First-principles data

[r2SCAN] NiSr4Zn3 (#25): mean atomic volume = 30 Å³ per atom
[r²SCAN+U] monoclinic vanadium sesquioxide: mean atomic volume = 10 Å³ per atom; vs measured: volume = 10.01 Å³/atom (diffraction)
[r2SCAN] Ge2Ni4Sc3Si2 (#71): mean atomic volume = 15 Å³ per atom
[r²SCAN+rVV10] Ba2KO (#67): mean atomic volume = 55 Å³ per atom
[r2SCAN] B4DyW (#55): mean atomic volume = 11 Å³ per atom
[r2SCAN] Ge2NdRe2 (#12): mean atomic volume = 19 Å³ per atom
[r²SCAN+rVV10] Sn2Sb2Te4S (P-3m1): mean atomic volume = 31 Å³ per atom
[r²SCAN+rVV10] Cu3SbTe4 (#121): mean atomic volume = 27 Å³ per atom
[HSE06] Ti3WN4 (Pm-3m): mean atomic volume = 9 Å³ per atom
[HSE06+D3] P4O3 (Pnma): mean atomic volume = 17 Å³ per atom
[HSE06] CuO3Ta (#167): mean atomic volume = 11 Å³ per atom
[r2SCAN] SrFeSbO6 (P312): mean atomic volume = 13 Å³ per atom
[r2SCAN] Ge6Mn6Tm (#191): mean atomic volume = 14 Å³ per atom; vs measured: volume = 14.71 Å³/atom (diffraction)
[rev-vdW-DF2] 2Ha-tantalum diselenide: mean atomic volume = 22 Å³ per atom; vs measured: volume = 21.58 Å³/atom (diffraction)
[r²SCANh] beta-gallium(III) selenide (#9): mean atomic volume = 25 Å³ per atom; vs measured: volume = 24.56 Å³/atom (diffraction)
[r²SCAN+rVV10] ullmannite-type BiIrSe: mean atomic volume = 21 Å³ per atom
[r2SCAN] hexagonal FeInO3: mean atomic volume = 12 Å³ per atom; vs measured: volume = 11.67 Å³/atom (296 K, diffraction)
[PBEsol] Mo4Sc3 (#139): mean atomic volume = 18 Å³ per atom
[r2SCAN] LaMg4Zn2 (#58): mean atomic volume = 22 Å³ per atom
[r2SCAN] Lu4Se3Si (#139): mean atomic volume = 23 Å³ per atom
[r2SCAN] clinopyroxene CaGe2O6Zn: mean atomic volume = 12 Å³ per atom; vs measured: volume = 12.01 Å³/atom (298 K, diffraction)
[r²SCAN+rVV10] MgAu2 (I4/mmm): mean atomic volume = 17 Å³ per atom
[r2SCAN] 2H-CuAlO2 (P63/mmc): mean atomic volume = 10 Å³ per atom; vs measured: volume = 9.99 Å³/atom (diffraction)
[r²SCAN+rVV10] MgPd2 (#62): mean atomic volume = 15 Å³ per atom